Relaxed structures from a DFT study of Sn on Ge's site in GeO2 (P3121)

They can include metastable forms and reference structures, such as a clean host or a free molecule. Learned potentials proposed many of the starting structures, and made any amorphous part.

A periodic cell (23 Ge, 48 O and 1 Sn atoms, charge +2), relaxed in r2SCAN with forces of up to 0.80 eV/Å left:
72
Lattice="-4.9875 -8.6387 0 -9.9751 0 0 0 0 -11.3487" pbc="T T T"
Ge -8.544 -6.165 -11.251
O -6.801 -0.096 -11.123
O -4.492 -4.301 -10.999
O -1.748 -0.327 -10.911
O -9.191 -4.596 -10.784
O -4.214 -6.946 -10.184
O -11.346 -2.958 -9.909
O -6.399 -2.628 -9.936
O -8.674 -7.184 -9.819
Ge -7.628 -8.544 -9.454
Ge -5.369 -4.013 -9.485
Ge -10.26 -4.248 -9.421
Sn -13.024 -8.082 -9.194
O -6.379 -5.363 -8.959
O -3.675 -1.227 -8.94
O -11.201 -5.631 -8.847
O -8.887 -1.154 -8.782
O -6.492 -8.155 -8.155
O -11.458 -8.223 -8.055
O -4.237 -3.838 -8.139
O -9.261 -3.866 -7.998
Ge -5.967 -6.542 -7.712
Ge -8.486 -2.365 -7.594
Ge -3.47 -2.346 -7.611
Ge -10.778 -6.685 -7.482
O -4.182 -6.828 -7.427
O -9.101 -6.904 -7.071
O -6.824 -2.677 -7.15
O -1.81 -2.694 -7.102
O -4.288 -1.709 -6.168
O -11.713 -6.165 -6.058
O -6.628 -6.041 -6.146
O -9.306 -1.792 -5.982
Ge -13.44 -6.363 -5.809
Ge -5.941 -2.072 -5.726
Ge -8.296 -6.294 -5.608
Ge -11.085 -2.217 -5.566
O -4.074 -4.856 -5.169
O -6.796 -0.614 -5.175
O -9.125 -4.837 -5.061
O -1.562 -0.604 -5.062
O -13.982 -7.645 -4.709
Ge -8.47 -0.671 -4.675
O -6.208 -3.175 -4.398
O -8.611 -7.426 -4.305
O -11.313 -3.382 -4.286
Ge -5.189 -4.491 -3.837
Ge -2.668 -0.146 -3.756
Ge -10.248 -4.678 -3.7
O -6.352 -5.742 -3.41
O -3.776 -1.447 -3.374
O -9.092 -1.442 -3.263
O -11.28 -6.022 -3.141
O -4.28 -4.027 -2.389
O -6.722 -8.353 -2.319
O -9.312 -4.138 -2.293
Ge -6.166 -6.729 -1.95
Ge -8.741 -2.519 -1.894
Ge -3.681 -2.439 -1.916
O -4.44 -6.686 -1.592
Ge -11.19 -6.675 -1.489
O -7.023 -2.58 -1.498
O -2.02 -2.652 -1.385
O -12.102 -8.277 -1.209
O -9.5 -6.956 -1.16
O -4.535 -1.573 -0.626
O -6.923 -5.97 -0.542
O -9.478 -1.785 -0.477
O -12.048 -5.627 -0.35
Ge -3.825 -5.842 -0.177
Ge -6.197 -1.82 -0.149
Ge -1.194 -1.936 -0.004

A periodic cell (53 Ge, 108 O and 1 Sn atoms, charge +2), relaxed in r2SCAN with forces of up to 0.15 eV/Å left:
162
Lattice="7.4813 -4.3193 -11.3487 0 8.6387 -11.3487 7.4813 4.3193 11.3487" pbc="T T T"
O 6.01 4.785 -19.583
O 8.125 2.523 -17.488
Ge 6.432 2.336 -17.039
O 5.799 3.912 -16.578
O 8.749 5.526 -15.794
O 6.166 1.284 -15.655
O 3.806 5.572 -15.639
Ge 9.764 4.209 -15.182
Ge 7.19 -0.04 -15.12
Ge 4.818 4.215 -15.137
O 6.329 7.185 -14.777
O 8.646 2.95 -14.688
O 11.204 7.258 -14.691
O 5.858 4.602 -13.765
O 10.72 4.64 -13.762
O 8.141 0.378 -13.695
Ge 6.471 6.193 -13.32
Ge 11.356 6.21 -13.268
Ge 8.765 1.957 -13.229
O 3.049 5.871 -12.901
O 8.126 6.033 -12.762
O 5.501 1.694 -12.731
O 5.58 6.964 -12.008
O 7.951 2.778 -11.893
O 10.586 6.953 -11.862
Ge 3.883 6.756 -11.619
O 3.179 8.442 -11.583
Ge 8.767 -1.695 -11.436
Ge 11.297 2.398 -11.377
Ge 6.28 2.541 -11.394
Ge 8.911 6.754 -11.351
O 5.563 4.098 -10.991
O 8.156 -0.121 -10.936
O 10.709 3.984 -10.901
O 13.277 8.252 -10.931
O 8.311 8.332 -10.832
O 8.315 -2.747 -10.086
O 3.692 5.948 -10.053
O 11.143 1.341 -9.964
O 13.646 5.65 -9.968
O 6.139 1.564 -9.923
O 8.716 5.723 -9.932
Ge 7.192 0.229 -9.494
Ge 9.743 4.369 -9.473
Ge 4.646 4.531 -9.54
Ge 12.316 8.666 -9.517
Ge 7.34 8.716 -9.405
O 6.135 -1.089 -8.955
O 8.707 3.043 -8.967
O 3.606 3.219 -8.97
O 1.122 7.258 -8.885
O 6.268 7.431 -8.895
O 11.255 7.405 -8.923
Sn 1.628 9.107 -8.758
O 5.758 4.766 -8.191
O 8.253 0.436 -8.097
O 3.295 0.522 -8.107
O 10.802 4.712 -8.103
O 3.447 9.06 -8.087
O 8.355 9.089 -7.982
Ge 6.448 -2.243 -7.688
Ge 8.924 1.984 -7.573
Ge 3.91 2.105 -7.627
Ge 1.408 6.107 -7.557
Ge 6.434 6.265 -7.582
Ge 11.436 6.265 -7.588
O 8.216 -2.602 -7.25
O 5.578 1.797 -7.157
O 10.593 1.702 -7.099
O 3.1 5.902 -7.125
O 8.105 5.975 -7.11
O 13.12 6.026 -7.135
O 5.773 -1.719 -6.152
O 10.755 -1.742 -6.184
O 8.09 2.632 -6.157
O 13.098 2.613 -6.161
O 10.605 6.921 -6.173
O 3.08 2.632 -6.149
O 5.583 6.816 -6.136
Ge 9.083 -1.957 -5.712
Ge 6.413 2.35 -5.702
Ge 1.393 2.359 -5.733
Ge 11.419 2.37 -5.687
Ge 3.915 6.51 -5.666
Ge 8.933 6.647 -5.701
Ge 4.114 -2.011 -5.646
O 8.379 -0.427 -5.266
O 10.762 3.92 -5.191
O 3.307 8.1 -5.198
O 8.247 8.199 -5.208
O 3.307 -0.514 -5.143
O 0.794 3.876 -5.107
O 5.722 3.85 -5.112
O 6.234 1.183 -4.389
O 11.213 1.259 -4.328
O 3.61 5.426 -4.3
O 8.713 5.612 -4.29
O 6.189 9.802 -4.302
Ge 7.334 -0.075 -3.863
Ge 12.253 -0.033 -3.765
Ge 9.73 4.263 -3.8
Ge 7.205 8.437 -3.803
Ge 4.634 4.099 -3.745
O 6.125 7.133 -3.353
O 8.688 2.926 -3.325
O 13.591 2.962 -3.331
O 11.195 7.256 -3.325
O 8.476 11.456 -3.326
O 3.674 2.688 -3.229
O 8.275 0.32 -2.421
O 13.243 0.342 -2.357
O 10.717 4.625 -2.382
O 8.201 8.82 -2.395
O 5.58 4.549 -2.319
Ge 8.894 1.893 -1.909
Ge 13.831 1.94 -1.91
Ge 6.269 6.116 -1.907
Ge 11.317 6.206 -1.906
Ge 8.827 10.399 -1.937
O 3.194 0.177 -1.685
Ge 3.863 1.876 -1.665
O 0.584 1.875 -1.517
O 5.555 10.287 -1.455
O 10.568 1.668 -1.404
O 7.949 5.896 -1.431
O 2.95 6.007 -1.389
O 5.563 1.688 -1.274
O 10.447 6.925 -0.552
O 8.113 2.613 -0.496
O 13.048 2.621 -0.482
O 5.483 6.918 -0.548
O 8.064 11.143 -0.539
O 3.014 2.767 -0.394
Ge 8.773 6.676 -0.08
Ge 6.378 10.977 -0.056
Ge 6.453 2.44 0.048
Ge 11.366 2.405 -0.01
O 8.155 8.25 0.408
O 5.82 4.02 0.497
O 10.733 3.971 0.476
O 11.246 1.363 1.418
O 8.631 5.657 1.359
O 6.311 1.43 1.493
Ge 7.183 8.611 1.836
Ge 4.762 4.383 1.863
Ge 9.756 4.419 1.873
O 6.129 7.295 2.335
O 3.782 3 2.373
O 8.746 3.097 2.493
O 8.233 8.902 3.237
O 5.733 4.696 3.307
Ge 4.154 1.967 3.743
Ge 6.389 6.269 3.745
Ge 9.084 1.976 3.782
O 5.832 1.754 4.232
O 8.085 6.047 4.167
O 10.744 1.713 4.261
O 8.245 2.695 5.342
Ge 6.459 2.316 5.772
O 5.899 3.895 6.255
Ge 9.116 3.752 6.717
O 8.589 5.404 6.84

A periodic cell (23 Ge, 48 O and 1 Sn atoms, charge +2), relaxed in HSE06 with forces of up to 0.41 eV/Å left:
72
Lattice="-4.9875 -8.6387 0 -9.9751 0 0 0 0 -11.3487" pbc="T T T"
Ge -1.152 -1.965 -11.337
Ge -8.528 -6.172 -11.23
O -6.755 -0.18 -11.232
O -4.463 -4.373 -10.947
O -1.705 -0.392 -10.867
O -9.152 -4.637 -10.707
O -4.101 -7.017 -10.163
O -6.319 -2.64 -9.997
O -8.603 -7.22 -9.853
O -11.272 -2.995 -9.931
Ge -7.578 -8.552 -9.451
Ge -5.339 -4.021 -9.474
Sn -12.911 -8.291 -9.396
Ge -10.238 -4.276 -9.394
O -11.19 -5.628 -8.851
O -6.347 -5.332 -8.941
O -3.621 -1.193 -8.908
O -8.868 -1.221 -8.81
O -6.491 -8.101 -8.172
O -4.244 -3.762 -8.152
O -11.505 -8.221 -8.117
O -9.32 -3.842 -7.956
Ge -6.008 -6.507 -7.693
Ge -8.531 -2.371 -7.567
Ge -3.506 -2.298 -7.591
Ge -10.898 -6.696 -7.498
O -4.291 -6.726 -7.349
O -9.249 -6.9 -7.05
O -6.887 -2.655 -7.14
O -1.882 -2.637 -7.036
O -6.77 -6.025 -6.193
O -4.373 -1.69 -6.198
O -11.814 -6.211 -6.089
O -9.351 -1.788 -5.988
Ge -13.517 -6.36 -5.795
Ge -5.994 -2.06 -5.745
Ge -8.397 -6.311 -5.645
Ge -11.118 -2.216 -5.536
O -6.857 -0.637 -5.201
O -4.088 -4.872 -5.115
O -9.168 -4.879 -5.026
O -1.507 -0.621 -4.992
O -13.994 -7.656 -4.71
Ge -8.506 -0.66 -4.701
O -8.581 -7.448 -4.353
O -6.176 -3.146 -4.42
O -11.298 -3.396 -4.295
Ge -5.178 -4.435 -3.828
Ge -10.251 -4.668 -3.68
Ge -2.617 -0.089 -3.747
O -6.311 -5.66 -3.355
O -9.033 -1.452 -3.285
O -3.67 -1.4 -3.347
O -11.235 -6.014 -3.1
O -4.255 -3.953 -2.425
O -6.713 -8.245 -2.334
O -9.338 -4.084 -2.304
Ge -6.151 -6.656 -1.935
Ge -8.738 -2.498 -1.918
Ge -3.606 -2.419 -1.945
Ge -11.172 -6.673 -1.481
O -4.459 -6.651 -1.532
O -7.043 -2.602 -1.516
O -1.998 -2.648 -1.347
O -12.042 -8.288 -1.198
O -9.517 -6.925 -1.105
O -4.516 -1.621 -0.682
O -6.948 -5.952 -0.553
O -9.473 -1.784 -0.515
O -12.055 -5.685 -0.352
Ge -6.137 -1.918 -0.22
Ge -3.801 -5.887 -0.125

A periodic cell (23 Ge, 48 O and 1 Sn atoms, charge +2), relaxed in DD-RSH-CAM with forces of up to 0.13 eV/Å left:
72
Lattice="-4.9875 -8.6387 0 -9.9751 0 0 0 0 -11.3487" pbc="T T T"
Ge -1.165 -1.973 -11.331
O -6.752 -0.21 -11.26
Ge -8.536 -6.168 -11.204
O -4.476 -4.414 -10.92
O -1.703 -0.427 -10.834
O -9.149 -4.663 -10.657
O -13.991 -7.039 -10.149
O -6.287 -2.638 -10.049
O -8.54 -7.217 -9.858
O -11.224 -2.999 -9.949
Sn -12.847 -8.359 -9.487
Ge -5.329 -3.994 -9.48
Ge -7.534 -8.529 -9.438
Ge -10.228 -4.266 -9.377
O -6.313 -5.283 -8.923
O -11.166 -5.589 -8.822
O -8.806 -1.22 -8.797
O -3.554 -1.133 -8.846
O -11.516 -8.168 -8.168
O -6.457 -8.026 -8.204
O -4.244 -3.675 -8.195
O -9.347 -3.793 -7.959
Ge -6.017 -6.454 -7.687
Ge -8.533 -2.366 -7.565
Ge -3.512 -2.26 -7.577
Ge -10.934 -6.682 -7.507
O -4.338 -6.62 -7.309
O -6.913 -2.657 -7.135
O -9.311 -6.874 -7.032
O -1.92 -2.599 -6.993
O -6.835 -6.013 -6.234
O -4.419 -1.704 -6.221
O -11.861 -6.244 -6.121
O -9.358 -1.798 -6.006
Ge -13.538 -6.369 -5.788
Ge -6.013 -2.085 -5.761
Ge -8.42 -6.344 -5.66
Ge -11.099 -2.241 -5.534
O -6.903 -0.709 -5.226
O -9.164 -4.963 -4.966
O -4.066 -4.93 -5.031
O -1.436 -0.687 -4.917
O -13.987 -7.704 -4.775
Ge -8.532 -0.693 -4.735
O -6.131 -3.179 -4.465
O -8.506 -7.521 -4.428
O -11.248 -3.438 -4.339
Ge -5.17 -4.436 -3.817
Ge -10.246 -4.684 -3.667
Ge -2.561 -0.102 -3.745
O -6.284 -5.64 -3.32
O -9 -1.493 -3.326
O -3.591 -1.398 -3.327
O -11.195 -6.01 -3.052
O -6.706 -8.198 -2.352
O -4.278 -3.914 -2.437
O -9.372 -4.052 -2.317
Ge -3.605 -2.417 -1.955
Ge -6.164 -6.632 -1.923
Ge -8.773 -2.49 -1.939
Ge -11.182 -6.66 -1.452
O -4.507 -6.629 -1.471
O -7.107 -2.586 -1.502
O -2.048 -2.644 -1.293
O -12.025 -8.279 -1.185
O -9.567 -6.905 -1.019
O -4.566 -1.643 -0.748
O -7.005 -5.957 -0.582
O -9.529 -1.786 -0.57
O -12.095 -5.692 -0.374
Ge -6.151 -1.938 -0.262
Ge -3.811 -5.903 -0.088

A periodic cell (24 Ge and 48 O atoms), relaxed in HSE06 with forces of up to 0.28 eV/Å left:
72
Lattice="-4.9875 -8.6387 0 -9.9751 0 0 0 0 -11.3487" pbc="T T T"
Ge -3.638 -6.296 -11.344
Ge -11.103 -1.969 -11.346
O -6.754 -0.437 -10.853
O -9.242 -4.754 -10.832
O -4.239 -4.756 -10.831
O -1.74 -0.425 -10.839
O -13.746 -7.365 -9.976
O -8.751 -7.355 -9.987
O -11.232 -3.022 -9.964
O -6.219 -3.009 -9.963
Ge -10.215 -4.333 -9.45
Ge -5.221 -4.329 -9.455
Ge -7.723 -0.023 -9.466
Ge -2.729 -0.008 -9.467
O -11.251 -5.618 -8.916
O -6.255 -5.62 -8.934
O -8.742 -1.32 -8.93
O -3.737 -1.318 -8.944
O -11.693 -8.247 -8.115
O -6.727 -8.231 -8.096
O -9.207 -3.926 -8.09
O -4.215 -3.919 -8.092
Ge -11.093 -6.712 -7.571
Ge -6.113 -6.695 -7.57
Ge -8.595 -2.389 -7.563
Ge -3.602 -2.381 -7.572
O -9.447 -6.93 -7.07
O -4.467 -6.914 -7.071
O -6.955 -2.625 -7.051
O -1.967 -2.615 -7.042
O -11.942 -6.106 -6.174
O -6.963 -6.062 -6.187
O -9.443 -1.743 -6.187
O -4.463 -1.734 -6.202
Ge -13.59 -6.311 -5.677
Ge -8.608 -6.297 -5.682
Ge -11.084 -1.972 -5.67
Ge -6.1 -1.975 -5.68
O -9.231 -4.765 -5.153
O -6.729 -0.444 -5.159
O -4.208 -4.77 -5.141
O -1.712 -0.431 -5.145
O -13.77 -7.403 -4.333
O -8.755 -7.379 -4.325
O -11.233 -3.039 -4.302
O -6.236 -3.049 -4.316
Ge -10.223 -4.35 -3.782
Ge -5.216 -4.348 -3.786
Ge -7.721 -0.038 -3.787
Ge -2.73 -0.025 -3.792
O -11.26 -5.641 -3.264
O -6.245 -5.65 -3.272
O -8.728 -1.355 -3.273
O -3.74 -1.341 -3.28
O -11.717 -8.24 -2.421
O -6.754 -8.239 -2.404
O -9.236 -3.941 -2.405
O -4.241 -3.928 -2.405
Ge -11.114 -6.703 -1.892
Ge -6.123 -6.705 -1.893
Ge -8.611 -2.406 -1.89
Ge -3.619 -2.39 -1.895
O -9.469 -6.934 -1.387
O -4.483 -6.938 -1.373
O -6.976 -2.651 -1.36
O -1.987 -2.636 -1.358
O -11.965 -6.075 -0.507
O -6.978 -6.05 -0.525
O -9.465 -1.74 -0.526
O -4.484 -1.723 -0.54
Ge -8.62 -6.288 -0.011
Ge -6.117 -1.971 -0.007

A periodic cell (24 Ge and 48 O atoms), relaxed in DD-RSH-CAM with forces of up to 0.25 eV/Å left:
72
Lattice="-4.9875 -8.6387 0 -9.9751 0 0 0 0 -11.3487" pbc="T T T"
Ge -8.635 -6.303 -11.343
Ge -3.649 -6.303 -11.34
Ge -11.116 -1.981 -11.337
Ge -6.128 -1.981 -11.342
O -9.24 -4.798 -10.789
O -4.248 -4.801 -10.792
O -6.76 -0.481 -10.81
O -1.737 -0.469 -10.791
O -13.705 -7.378 -10.003
O -8.706 -7.374 -10
O -11.189 -3.042 -9.987
O -6.177 -3.023 -9.977
Ge -7.708 -0.012 -9.457
Ge -2.708 -0.007 -9.451
Ge -10.195 -4.326 -9.441
Ge -5.205 -4.327 -9.444
O -11.204 -5.59 -8.877
O -6.221 -5.594 -8.894
O -8.703 -1.282 -8.882
O -3.696 -1.294 -8.901
O -11.7 -8.187 -8.135
O -6.723 -8.18 -8.113
O -9.2 -3.87 -8.115
O -4.222 -3.872 -8.108
Ge -11.104 -6.688 -7.559
Ge -6.119 -6.677 -7.562
Ge -8.606 -2.365 -7.552
Ge -3.618 -2.366 -7.56
O -9.493 -6.909 -7.023
O -4.505 -6.883 -7.03
O -6.997 -2.589 -7.011
O -2.013 -2.586 -7.004
O -11.984 -6.116 -6.198
O -7.002 -6.087 -6.21
O -9.489 -1.772 -6.205
O -4.506 -1.757 -6.221
Ge -13.6 -6.324 -5.665
Ge -8.614 -6.314 -5.671
Ge -11.097 -1.991 -5.659
Ge -6.109 -1.993 -5.666
O -9.216 -4.811 -5.109
O -4.209 -4.82 -5.095
O -6.718 -0.492 -5.103
O -1.713 -0.484 -5.096
O -13.714 -7.428 -4.346
O -8.709 -7.401 -4.344
O -11.192 -3.075 -4.329
O -6.195 -3.079 -4.338
Ge -10.197 -4.353 -3.775
Ge -5.2 -4.353 -3.772
Ge -7.708 -0.04 -3.769
Ge -2.716 -0.028 -3.778
O -11.204 -5.629 -3.231
O -6.21 -5.626 -3.23
O -8.69 -1.33 -3.228
O -3.707 -1.316 -3.237
O -11.744 -8.19 -2.428
O -6.761 -8.191 -2.421
O -9.234 -3.894 -2.428
O -4.242 -3.881 -2.426
Ge -11.131 -6.687 -1.882
Ge -6.142 -6.688 -1.882
Ge -8.62 -2.39 -1.877
Ge -3.636 -2.374 -1.884
O -9.524 -6.918 -1.331
O -4.535 -6.91 -1.328
O -7.021 -2.631 -1.31
O -2.036 -2.603 -1.316
O -9.513 -1.762 -0.551
O -4.532 -1.742 -0.562
O -12.017 -6.071 -0.54
O -7.032 -6.07 -0.549
